First-principles data

Formula & Space group & System & Method & Remark & Atomic volume [Å3/atom] & experiment \\
\hline
Ni2GaSnAl & P21/m, no. 11 & - & r²SCAN & - & 14.9 & - \\
Ti4RuFe3 & I4/mmm & at 2 GPa & MACE-MPA-0 (machine-learned potential) & - & 13.3 & - \\
tritin tetraoxide (Sn3O4) & P21/c, no. 14 & - & r2SCAN+rVV10 & - & 16.1 & - \\
ordered In0.4Ga0.6As0.6Sb0.4 & R3m, no. 160 & - & PET-OMAD-S (machine-learned potential) & - & 27.3 & - \\
ScZr8 & P6/mmm, no. 191 & - & MACE-MPA-0 (machine-learned potential) & - & 23.2 & - \\
Ca5Ga4Sn & P4/mmm & - & r²SCAN & - & 25.1 & - \\
Ba3Mg2Cu2Bi4 & P-3m1, no. 164 & (0001) plane strained biaxially by +2% & vdW-DF2 & - & 36.5 & - \\
AlAsSiS & P3m1 & -1% biaxial strain in the (0001) plane & HSE06+D3 & - & 22.5 & - \\
Li2CdGeSe3Te & Cm, no. 8 & - & MACE-MPA-0 (machine-learned potential) & - & 27.1 & - \\
W18O49 & P2/m & +0.75% biaxial strain in the (001) plane & PET-MAD-S 1.6 (machine-learned potential) & - & 13.3 & unstrained W18O49 (P2/m): volume 13.16 Å³/atom (diffraction) \\
TaCo2B4 & Immm & - & PBEsol & - & 8.3 & - \\
Cs3KRb2O6 & Imm2, no. 44 & (001) plane strained biaxially by -1.2% & r²SCAN & - & 23.6 & - \\
B20 PtAl & P213 & +1.5% uniaxial strain along [110] & HSEsol & - & 14.3 & - \\
GeH3BCl5NSi & P21/m, no. 11 & at 1 GPa & HSE06+D3 & - & 19.0 & - \\
Cu2WO5 & C2/m, no. 12 & - & PBEsol & doubtful & 13.4 & - \\
Hf2Fe2Zn & Immm, no. 71 & - & PBEsol & - & 15.2 & - \\
ZrS & F-43m & - & PET-OMat-S (machine-learned potential) & - & 23.8 & ZrS (P4/nmm): volume 19.88 Å³/atom (diffraction) \\
KGaPbS4 & I-4, no. 82 & - & PBEsol+D3(BJ) & - & 26.9 & - \\
AuInSnTe4 & I-4, no. 82 & - & PBEsol & - & 32.6 & - \\
AlAsS2 & P2/c, no. 13 & at 3 GPa & PET-OMAD-S (machine-learned potential) & - & 18.4 & - \\
elemental nitrogen (N) & Immm, no. 71 & at 6 GPa & HSE06+D3 & - & 13.8 & - \\
Sr4CaCd & P4/mmm & - & PET-OMAD-S (machine-learned potential) & - & 43.1 & - \\
C4H6O2 & P21/c, no. 14 & at 1.5 GPa & HSE06+D3 & - & 7.8 & C4H6O2 (P21/c) at ambient pressure: volume 8.96 Å³/atom (180 K, diffraction) \\
Ti17O47 & P2/m, no. 10 & - & PBEsol & - & 13.3 & - \\